Simulation summary

- tetragonal YAu2 [I4/mmm]: DFT (PBEsol) density of states within about 0.2 eV of the Fermi level 0.358 states/eV per atom, mean Fermi velocity 6.455 10⁵ m/s
- tetragonal CdZnS2 [P-4m2], under 1.5 GPa pressure: DFT (PBEsol) lowest optical phonon at the zone centre (negative if imaginary) 59.52 cm⁻¹, mean electronic relative permittivity 6.247, long-wavelength refractive index (mean over directions) 2.499
- zincblende GaAs [F-43m], -1% [111] uniaxial strain: DFT (PBEsol) (remark: without LO-TO splitting) highest zone-center phonon frequency 267 cm⁻¹ [experiment: unstrained GaAs (F-43m): highest zone-centre phonon 269 cm⁻¹ (far-infrared ellipsometry)]
- monoclinic B8N7P [Cm]: PET-MAD-S 1.6 (machine-learned potential) (remark: without LO-TO splitting) highest zone-center phonon frequency 1185 cm⁻¹
- L12 PtNi3 [Pm-3m]: DFT (PBEsol) density 13.20 g/cm³, mean distance to the nearest neighbour 2.546 Å, lattice constant a 3.601 Å, mean distance from the Ni site to its 12 nearest neighbours 2.546 Å [experiment: a = 3.67 Å (cP4)]
- hexagonal Co4InBi [P-6m2]: DFT (PBEsol) density of states within about 0.2 eV of the Fermi level 1.726 states/eV per atom, spin polarisation near the Fermi level -61.29 %, largest spin moment on one atom 1.296 μB
- tetragonal CsO2: rVV10 volume 22.6 Å³ per atom [experiment: volume 24.55 Å³/atom (diffraction)]
- tetragonal Co3Fe2Ni5 [P4/mmm]: DFT (PBEsol) calculated band gap 0.00 eV
- Mg3ZnSe4 [P3m1]: DFT-LDA density 3.854 g/cm³, mean distance to the nearest neighbour 2.494 Å, lattice constant a 4.098 Å, lattice constant c 13.45 Å, mean distance from the Se site to its 4 nearest neighbours 2.514 Å
- monoclinic Zn6GaAl3O12 [Cm], +2% strain along the [001] axis, no transverse cell relaxation: MACE-MPA-0 (machine-learned potential) energy relative to the unstrained cell 3.081 meV/atom, uniaxial stress, positive in tension 4.375 GPa
- monoclinic W4Se5Te3 [Cm]: rVV10 (remark: doubtful: it includes the strain energy of another functional's geometry) formation energy -0.21 eV per atom
- orthorhombic AlGa2N3 [Cmc2_1], +3.6% [010] uniaxial strain: DFT (PBEsol) static dielectric constant 10.1